DFT results

Crystal & Space group & System & Functional & Remark & Result & expt. \\
\hline
C10H18Br2N4S2Sn & P-1 & +2.4% uniaxial strain along [010] & r2SCAN+D3(BJ) & - & b-axis lattice constant 7.424 Å; average nearest-neighbor distance ⟨d$_{NN}$⟩ 1.216 Å & C10H18Br2N4S2Sn (P-1): a = 8.641, b = 7.236, c = 7.337 Å (293 K, X-ray diffraction, on the paper's own axes) \\
monoclinic C8H8BrNS2 & P2_1 & - & HSE06+D3(BJ) & doubtful: it includes the strain energy of another functional's geometry & enthalpy of formation -0.05 eV per atom & - \\
TaCa$_{2}$N$_{3}$ & C2/m, monoclinic & - & r2SCAN meta-GGA & - & harmonic mean of the directional hole effective masses 0.548 m_0 & - \\
Ta3N5 & Cmcm & +2.25% shear strain between [001] and [010] & DFT-LDA & - & harmonic mean of the directional hole effective masses 0.538 m_0 & - \\
LaBa$_{2}$SbO$_{6}$ & R-3, rhombohedral & (0001)-plane biaxial strain: -1% & DFT (PBEsol) & - & calculated E$_{gap}$ 4.16 eV & - \\
InSb$_{4}$S$_{7}$ & P-3m1, trigonal & - & MS2 & - & electronic DOS in a window of about ±0.4 eV centered on the Fermi energy 0.247 states/eV per atom & - \\
Au6InSn & Cmmm & - & DFT (PBEsol) & - & average volume per atom 18.7 Å³/atom & - \\
HfZr2Ag & P4/mmm & - & LAK & - & electronic DOS in a window of about ±0.2 eV centered on the Fermi energy 0.756 states/eV per atom; average v$_{F}$ 2.804 10⁵ m/s & - \\
Mg5Ni3O8 & R-3m & spins parallel & DFT (PBEsol) & - & largest atomic spin magnetic moment 1.529 μB & - \\
AlGa$_{2}$BP$_{3}$Sb & P3m1, trigonal & (0001)-plane biaxial strain: +0.75% & r2SCAN meta-GGA & - & strain along the (0001) plane normal -0.295 % & - \\
Pb$_{4}$Ti$_{7}$ & R-3m, rhombohedral & - & HSE06 hybrid DFT & - & calculated E$_{gap}$ 0.00 eV & - \\
LiNbRuGe & F-43m & - & GAM & - & calculated lowest direct bandgap 1.271 eV & - \\
MoCrSb4 & Cm & +2.4% biaxial strain in the (001) plane & HISS & - & net magnetization 0.00 μB per atom & - \\
SnCuNi$_{2}$ & P4/mmm, tetragonal & - & DFT (PBEsol) & - & θ$_{D}$ from the mean sound velocity 376.8 K & - \\
FeRhSr$_{2}$Ge$_{2}$ & P-4m2, tetragonal & lattice fixed to that of Sr$_{2}$RhFeSi$_{2}$ & PBEsol+DMFT & - & largest lasting magnetic moment of any d shell in the paramagnetic regime 0.872 μB; maximum instantaneous local moment of a d shell 1.936 μB; m*/m$_{band}$ 1.478 & - \\
Sc2Pb3Ge & Pm & - & HSE06 hybrid DFT & - & calculated E$_{gap}$ 0.00 eV & - \\
Ga$_{6}$CoLa & P4/mmm, tetragonal & - & r2SCAN meta-GGA & - & electronic DOS in a window of about ±0.2 eV centered on the Fermi energy 0.381 states/eV per atom; G$_{VRH}$ 46.41 GPa; Hill Young's modulus E$_{H}$ 119.2 GPa; elastic constant C$_{11}$ 161.2 GPa; elastic constant C$_{12}$ 48.11 GPa; elastic constant C$_{13}$ 64.20 GPa & - \\
Ge$_{8}$SiC$_{7}$ & P3m1, trigonal & at p = 2 GPa & GFN1-xTB (tight binding) & - & electronic DOS in a window of about ±0.4 eV centered on the Fermi energy 0.245 states/eV per atom & - \\
molybdenum mononitride & I4/mmm, tetragonal & lattice fixed to that of CrN & DFT-LDA & - & electronic DOS in a window of about ±0.4 eV centered on the Fermi energy 0.633 states/eV per atom & - \\
SnClI & Pnma & - & HSE06@PBE & - & calculated E$_{gap}$ 3.12 eV & - \\
Mo$_{2}$WS$_{2}$Se$_{4}$ & Cm, monoclinic & - & GFN1-xTB (tight binding) & doubtful: it relaxed to a cell whose proportions differ from the given one's by over 8% & lowest q = 0 optical phonon frequency ν$_{opt}$ (minus sign if imaginary) 81.08 1/cm & - \\
Mo$_{2}$S$_{2}$SeTe & P3m1, trigonal & (0001) in-plane biaxial strain of -3%, no out-of-plane cell relaxation & r2SCAN+D3(BJ) & - & electron effective mass 0.50 m_0 & - \\
ordered Si$_{0.5}$Ge$_{0.5}$ & P-6m2, hexagonal & (10-10) in-plane biaxial strain of +1.5%, no out-of-plane cell relaxation & HSE06 hybrid DFT & - & average nearest-neighbor distance ⟨d$_{NN}$⟩ 2.407 Å; minimum first-shell distance around Ge 2.411 Å; maximum distance from Ge to its first-shell neighbors 2.508 Å & - \\
Pb2ZrTiO6 & Pmm2 & -1.5% biaxial strain in the (001) plane & DFT (PBEsol) & doubtful & maximum distance from Zr to its first-shell neighbors 2.426 Å & - \\
PdS$_{2}$F$_{2}$ & P-1, triclinic & - & rev-vdW-DF2 & - & mass density 3.776 g/cc; average nearest-neighbor distance ⟨d$_{NN}$⟩ 1.983 Å; unit-cell edge length a 5.609 Å; b-axis lattice constant 5.678 Å; unit-cell parameter c 6.196 Å; mean first-shell distance ⟨R⟩ for the S site 1.918 Å & - \\
Cu$_{4}$AuAg & C2/m, monoclinic & -1.5% [010] uniaxial strain, lateral dimensions fixed & DFT (PBEsol) & - & electronic DOS in a window of about ±0.4 eV centered on the Fermi energy 0.280 states/eV per atom; E$_{strained}$ − E$_{unstrained}$ 1.823 meV atom⁻¹; uniaxial stress (+ tensile, − compressive) -2.873 GPa & - \\
CaNa$_{2}$SiSe$_{4}$ & I-42m, tetragonal & - & HSE06 hybrid DFT & - & mass density 3.359 g/cc; average nearest-neighbor distance ⟨d$_{NN}$⟩ 2.512 Å; unit-cell edge length a 7.646 Å; unit-cell parameter c 7.274 Å; average Ca-site bond length (18 nearest neighbors) 3.786 Å & - \\
TiHfS$_{2}$Se$_{2}$ & P-3m1, trigonal & (0001)-plane biaxial strain: +1% & DFT-LDA & - & calculated E$_{gap}$ 0.00 eV & - \\
Ru5Au & P4/mmm & - & r2SCAN meta-GGA & - & bulk modulus 277 GPa & - \\
AuKSe$_{2}$O$_{8}$ & P-1, triclinic & lattice fixed to that of KAuS$_{2}$O$_{8}$ & PBE0 & - & calculated E$_{gap}$ 4.39 eV & - \\
Ir$_{2}$Mo$_{5}$Ni & P-4m2, tetragonal & - & DFT-LDA & - & electronic DOS in a window of about ±0.2 eV centered on the Fermi energy 1.038 states/eV per atom & - \\
ordered Zr$_{0.5}$Ti$_{0.5}$N & C2, monoclinic & - & r2SCAN+D3(BJ)-ATM & - & average volume per atom 10.8 Å³/atom & - \\